NiFe2Mn2 (space group I4mm), +0.5% uniaxial strain along [001]
functional: HSE06
net magnetic moment: 3.10 μB per atom

tetragonal rutile SnO2
functional: PBEsol
shear modulus (Hill average): 87.75 GPa
Young's modulus (Hill average): 228.2 GPa
elastic constant C11: 228.7 GPa
elastic constant C12: 161.3 GPa
elastic constant C13: 142.8 GPa
experiment: shear modulus = 101.8 GPa (single crystal, average of measured elastic constants), Young's modulus = 263 GPa (298 K), C11 = 262 GPa (single crystal, ultrasonic pulse superposition), C12 = 177.2 GPa (cassiterite (rutile structure), 298 K), C13 = 155.5 GPa (cassiterite (rutile structure), 298 K)

MgCd4S2Se3 (space group R3m)
functional: TM
hole mass (harmonic mean over directions): 0.310 m_e

Cr7Ge (space group Pm-3), +0.5% biaxial strain in the (001) plane
functional: PET-OMat-S (machine-learned potential)
lowest optical phonon at the zone centre (negative if imaginary): 149.3 cm⁻¹

antifluorite Rb2O (space group Fm-3m)
functional: r2SCAN
theoretical band gap: 1.81 eV

Cs2KRbSe2 (space group P-4m2)
functional: r²SCAN+rVV10
volume: 44.6 Å³ per atom

Tl4SiGe3P4 (space group Cm)
functional: PBEsol
volume: 25.4 Å³ per atom

Al2GaAs3 (space group I-4m2), +2.4% biaxial strain in the (110) plane
functional: PBEsol
theoretical smallest direct gap: 0.953 eV

Mo2Ru (space group Cmme), on the lattice of Mo2Ag
functional: BLYP
density of states within about 0.2 eV of the Fermi level: 1.299 states/eV per atom

WSCl4 (space group P-1)
functional: PET-MAD-S 1.6+D3(BJ) (machine-learned potential)
volume: 25.6 Å³ per atom
experiment: volume = 26.27 Å³/atom (diffraction)

Co2P2O7 (space group C2/m)
functional: HSE06
theoretical band gap: 4.45 eV

NiPdScMg (space group F-43m)
functional: LDA
density of states within about 0.2 eV of the Fermi level: 0.626 states/eV per atom
mean Fermi velocity: 5.534 10⁵ m/s
Drude plasma energy (mean over directions): 6.494 eV
resistivity times mean free path, ρλ (mean over directions): 7.306 10⁻¹⁶ Ω m²